Computed values

At the r2SCAN level, CdZrMg$_{14}$ in P-6m2 shows a volume of 22.3 A^3/atom. At the r2SCAN level, lithium nitrate in No. 167 shows a shear modulus μ of 31 GPa and a tensile modulus of 76 GPa. According to r2SCAN, NbNaO$_2$ in P6$_3$/mmc has a shear modulus μ of 112 GPa and a tensile modulus of 273 GPa. At the r2SCAN level, the (100) surface of HfZr5C4 in C2/m shows a surface formation energy of 1.46 J m⁻². According to an optimally tuned hybrid with spin-orbit coupling, CuSrSF in P4/nmm has a calculated VBM–CBM gap of 3.37 eV. In the lab, CuSrSF (P4/nmm) shows a band gap of 3.1 eV. According to r2SCAN, TaTi$_5$C$_3$ in C2/m has a magnetic moment of 0.03 μB/atom. According to r2SCAN, the (210) surface of Fe3Al in Fm-3m has a surface formation energy of 2.20 J m⁻². At the r2SCAN+rVV10 level, Cu$_5$CoSc$_6$ in Immm shows an E$_{form}$ of -0.26 eV per atom. According to B3LYP, Cd$_{15}$CuSe$_{16}$ in Im-3m has an E$_{form}$ of -0.51 eV per atom. According to r2SCAN+rVV10, HgCuSe$_2$ (103) in I-42d has a work function φ of 5.44 eV. At the HSEsol level, Ti$_7$ZrBa$_{16}$Se$_{32}$ in Cm shows a calculated VBM–CBM gap of 2.72 eV. At the HSE06 level, wulfenite (MoPbO$_4$) in I4$_1$/a shows a calculated VBM–CBM gap of 3.75 eV. According to HSE06, Bi$_3$SbS$_6$ in P2$_1$/m has a calculated minimum vertical gap between the valence and conduction bands of 2.12 eV, a calculated SOC-corrected band gap of 1.61 eV, a ρ of 6.01 g/cc and an E$_{hull}$ (compound itself excluded from the hull) of 3 meV/atom. According to r2SCAN+rVV10, Nb$_3$Sb$_2$Te$_5$ in I-43m has a volume of 24.0 A^3/atom. According to r2SCAN, ZrZnCuTe$_3$ in C2/m has a ρ of 6.30 g/cc, an E$_{hull}$ (compound itself excluded from the hull) of 141 meV/atom, a cohesive energy (E$_{coh}$) of 3.55 eV per atom and a DOS at the Fermi level of 0.48 per eV per atom. According to r2SCAN, GaNaO$_2$ in Pbca has a shear modulus μ of 35 GPa and a tensile modulus of 92 GPa.